First-principles data

Q: What does DFT-PBE give for BaSrTi2O6 (BST 50/50) in Pm, #6 (+3% uniaxial deformation along [100], cell otherwise fixed)?
A: The average nearest-neighbor distance ⟨dNN⟩ is 2.053 angstrom, the d_min(Ti–first shell) is 1.834 angstrom and the longest Ti–neighbour distance in the first coordination sphere is 2.329 angstrom.

Task: estimate the DFT-PBEsol result for B1 chromium(III) nitride (remark: not the ground state).
Answer: D_calc 6.555 g/cm^3, average nearest-neighbor distance ⟨dNN⟩ 2.030 angstrom, lattice parameter a 4.059 angstrom and mean bond length between the Cr site and its 6 nearest neighbours 2.030 angstrom
Experiment gives it a density of 6.14 g/cm³ (cubic, theoretical) and a = 4.15 Å (B1-NaCl, bulk).

Q: What does DFT-PBEsol give for cubic strontium difluoride in Fm-3m, #225?
A: The static dielectric constant is 7.1.
In the lab, SrF2 (Fm-3m) shows a static permittivity of 6.5 (300 K, at 500 Hz-100 GHz).

Task: estimate the SevenNet-l3i5 (machine-learned potential) result for Ru2LaCaO6 in Fm-3m, #225.
Answer: V/N 12.4 A^3/atom

Task: estimate the HSE06@PBE result for SnC (tin monocarbide) in P6_3mc, #186.
Answer: calculated electronic band gap 1.63 eV

Task: estimate the DFT-r2SCAN result for a sheet of Hf2S3Se.
Answer: average nearest-neighbor distance ⟨dNN⟩ 2.559 angstrom, thickness between the outermost atoms 3.020 angstrom, lattice parameter a 3.672 angstrom, b-axis length 6.353 angstrom and mean bond length between the Hf site and its 6 nearest neighbours 2.573 angstrom

Q: What does PET-OMAD-S (machine-learned potential) give for GeSi9 in Imm2, #44 (remark: without LO-TO splitting)?
A: The highest phonon wavenumber at q = 0 (without LO–TO splitting) is 499 1/cm.

Q: What does MS2 give for a sheet of Bi2GaSbTe6 (on the lattice of Bi2InSbTe6)?
A: The calculated minimum direct energy gap is 0.770 eV.

Q: What does DFT-PBEsol give for AlTaO4 (aluminum orthotantalate) in Cmmm, #65?
A: The lattice parameter a is 6.390 angstrom, the b-axis length is 6.516 angstrom, the c-axis lattice parameter is 2.984 angstrom, the D_calc is 7.270 g/cm^3 and the average nearest-neighbor distance ⟨dNN⟩ is 1.942 angstrom.
Experiment gives AlTaO4 (alumotantite, Pbcn) a density of 7.47 g/cm³.

Q: What does DFT-PBEsol give for L12 AuPd3 in Pm-3m, #221?
A: The wavenumber of the lowest-lying optical phonon at the Brillouin zone centre (negative if imaginary) is 131.1 1/cm.

Q: What does r²SCAN+D3(BJ) give for ReWS2Se2 in P-6m2, #187 (+0.75% biaxial strain parallel to (0001))?
A: The lattice parameter a is 3.212 angstrom, the c-axis lattice parameter is 12.75 angstrom, the D_calc is 8.630 g/cm^3, the average nearest-neighbor distance ⟨dNN⟩ is 2.468 angstrom, the d_min(W–first shell) is 2.417 angstrom and the longest W–neighbour distance in the first coordination sphere is 2.417 angstrom.

Q: What does PBE0 give for ZrTiS4 in P4/nbm (started as P4/nbm)?
A: The calculated minimum direct energy gap is 1.889 eV.

Task: estimate the PET-OMat-S (machine-learned potential) result for GaIn3P4 in Cm, #8 (+0.75% biaxial strain parallel to (001)).
Answer: V/N 25.2 A^3/atom

Q: What does PET-MAD-S 1.6 (machine-learned potential) give for TlCu2Te2 in I4/mmm, #139 (-0.5% biaxial strain parallel to (001))?
A: The total energy per atom referenced to zero strain is 0.180 meV/atom and the avg. in-plane stress (+ = tension) is -0.234 GPa.

Task: estimate the SevenNet-l3i5 (machine-learned potential) result for Al3InO6 in Cm, #8.
Answer: V/N 10.8 A^3/atom

Q: What does DFT-r2SCAN give for WMoAgAl5 in P4/mmm (+2.4% biaxial strain in the (100) plane)?
A: The c-axis lattice parameter is 8.461 angstrom, the D_calc is 6.910 g/cm^3, the average nearest-neighbor distance ⟨dNN⟩ is 2.726 angstrom, the d_min(Mo–first shell) is 2.726 angstrom, the longest Mo–neighbour distance in the first coordination sphere is 2.945 angstrom and the out-of-plane strain normal to (100) is -2.212 %.

Q: What does RPBE give for C14 Fe2Hf in P6_3/mmc, #194 (P = 15 GPa)?
A: The calculated electronic band gap is 0.00 eV.

Task: estimate the DFT-PBE result for S in P3221.
Answer: stiffness matrix element C33 92.67 GPa, stiffness matrix element C44 0.80 GPa and Poisson's ratio (Hill) 0.252
Experimentally, S (amorphous, glassy) has a Poisson's ratio of 0.379 (273 K).

Task: estimate the DFT-PBEsol result for FeSrO2 in P4/mmm, #123.
Answer: wavenumber of the lowest-lying optical phonon at the Brillouin zone centre (negative if imaginary) -246.1 1/cm

Task: estimate the PBE+D3(BJ) result for TaS2 (tantalum disulphide) in R-3m, #166 (ε_biax = -1.5% in the (0001) plane, all other strains zero).
Answer: calculated electronic band gap 0.00 eV

Task: estimate the PBE+D3 result for stishovite (SiO2) in P42/mnm.
Answer: V/N 7.9 A^3/atom
In the lab, SiO2 (P42/mnm) shows a volume of 7.77 Å³/atom (diffraction).

Task: estimate the vdW-DF-C09 result for MoP in P-6m2 (remark: without LO-TO splitting).
Answer: highest phonon wavenumber at q = 0 (without LO–TO splitting) 412 1/cm
When MoP (P-6m2) is measured, the highest zone-centre phonon is 409 cm⁻¹ (single crystal, Raman at room temperature).

Task: estimate the PBE+D3 result for Si2CGe in P-4m2, #115 (remark: doubtful: it includes the strain energy of another functional's geometry).
Answer: heat of formation 0.30 eV/atom

Task: estimate the PET-OMAD-S (machine-learned potential) result for LaPtZnGa in R3m (remark: without LO-TO splitting).
Answer: highest phonon wavenumber at q = 0 (without LO–TO splitting) 197 1/cm